compound, symmetry, system, expt., theory, remark, result
Sr3ZrHfTiO9, Amm2, +1.5% biaxial strain in the (100) plane, -, DFT (r2SCAN), -, cell length a 4.030 Å; b lattice parameter 5.819 Å; c 17.51 Å; calculated density 5.861 g cm⁻³; average nearest-neighbor distance ⟨d_NN⟩ 2.141 Å; shortest Ti–X distance (X in the first shell) 1.957 Å
TiZrSr₂O₆, "I4/m, No. 87", (110)-plane biaxial strain: -1.5%, -, DFT (PBE), -, computed band-gap energy 2.72 eV
Cd₂SeTe, "P4̄m2, No. 115", (001)-plane biaxial strain: -1.6%, -, HSE06@PBE, -, computed minimum vertical band gap 1.179 eV
NiPtV, "Imm2, No. 44", -, -, DFT (r2SCAN), -, electronic DOS in a window of about ±0.2 eV centered on the Fermi energy 0.792 states/eV per atom; mean magnitude of the group velocity on the Fermi surface 3.665 10⁵ m/s
2H-InCuO₂, -, -, "InCuO2 (3-layer polytype, R-3m): highest zone-centre phonon 678 cm⁻¹ (powder, Raman)", DFT (PBEsol), without LO-TO splitting, highest Γ-point phonon frequency 710 cm^-1
3C-SiC, -, -, volume 10.35 Å³/atom (diffraction), DFT (LDA), -, volume 10.2 Å³/atom
AlBSb₂, "R3m, No. 160", (0001)-plane biaxial strain: +2.25%, -, DFT (r2SCAN), -, cell length a 4.125 Å; c 20.12 Å; calculated density 4.726 g cm⁻³; average nearest-neighbor distance ⟨d_NN⟩ 2.418 Å; shortest B–X distance (X in the first shell) 2.296 Å; largest B–ligand distance in the first coordination shell 2.483 Å
HfZrSr₂O₆, "I4/m, No. 87", -, -, DFT (LDA), doubtful, m_h* (harmonic average over directions) 2.432 m₀
rhombohedral perovskite AlLaO₃, -, (112̄0)-plane biaxial strain: +3%, "unstrained AlLaO3 (R-3c): band gap 5.6 eV (single crystal, optical measurement)", GW (G0W0@PBEsol), -, computed band-gap energy 4.77 eV
Zr4HfO10, R-3m, -1% biaxial strain in the (0001) plane, -, DFT (PBEsol), -, m_h* (harmonic average over directions) 0.713 m₀; total energy per atom referenced to zero strain 2.068 meV/atom; mean in-plane stress σ_∥ (positive = tensile) -3.105 GPa
MoCrN₂, "P6₃/mmc, No. 194", "ε_biax = +3.6% in the (0001) plane, all other strains zero", -, DFT (r2SCAN), -, electronic DOS in a window of about ±0.2 eV centered on the Fermi energy 0.719 states/eV per atom; total energy per atom referenced to zero strain 52.40 meV/atom; mean in-plane stress σ_∥ (positive = tensile) 24.31 GPa
Hf2S3Se, P-3m1, -, -, PBE+D3(BJ), -, volume 22.2 Å³/atom
GeSiO₄, "I4₁md, No. 109", "ε_biax = +1% in the (001) plane, all other strains zero", -, DFT (PBEsol), -, computed band-gap energy 2.79 eV
NaLiClBr, R3m, at 1 GPa, -, DFT (PBE), without LO-TO splitting, highest Γ-point phonon frequency 299 cm^-1
Mo₄SeTe₇, "P3m1, No. 156", -1% [11̄00] uniaxial strain, -, GLLB-SC, doubtful, conduction-band effective mass 0.80 m₀
demicheleite-(Cl) (BiSCl), "Pnma, No. 62", -4.5% [010] uniaxial strain, unstrained BiSCl (Pnma): volume 25.33 Å³/atom (diffraction), DFT (LDA), -, volume 23.4 Å³/atom
Ni₅Co₆Rh, "P3m1, No. 156", +1.6% [0001] uniaxial strain, -, MACE-MPA-0 (machine-learned potential), -, volume 11.4 Å³/atom
PbFCl-type ZrOS, -, -, -, HSE06+D3(BJ), -, computed band-gap energy 1.63 eV
MoO₂, -, "nanosheet, under an in-plane biaxial strain of +2%", -, hybrid DFT (HSE06), -, EA 6.06 eV
Ta₂ScLaO₈, "Cm, No. 8", -1% [100] uniaxial strain, -, BLYP, doubtful, m_h* (harmonic average over directions) 3.889 m₀
Cd₂SSe, "R3̄m, No. 166", -, -, MACE-MPA-0 (machine-learned potential), -, min. optical phonon freq. at Γ (imag. as negative) 37.41 cm^-1
CuLi₂RbO₂, "I4mm, No. 107", -, -, AM05, -, volume 13.9 Å³/atom
TiZrBr₃Cl₃, "P31m, No. 157", "ε_biax = +1% in the (0001) plane, all other strains zero", -, vdW-DF-C09, -, electronic DOS in a window of about ±0.2 eV centered on the Fermi energy 0.499 states/eV per atom; spin polarization near E_F 77.96 %; max. atomic spin moment m_s 0.343 μB; total energy per atom referenced to zero strain 0.802 meV/atom; mean in-plane stress σ_∥ (positive = tensile) 0.462 GPa
Bi₄Co₃Lu₃, "I4̄3d, No. 220", -, -, DFT (PBE), -, cell length a 9.626 Å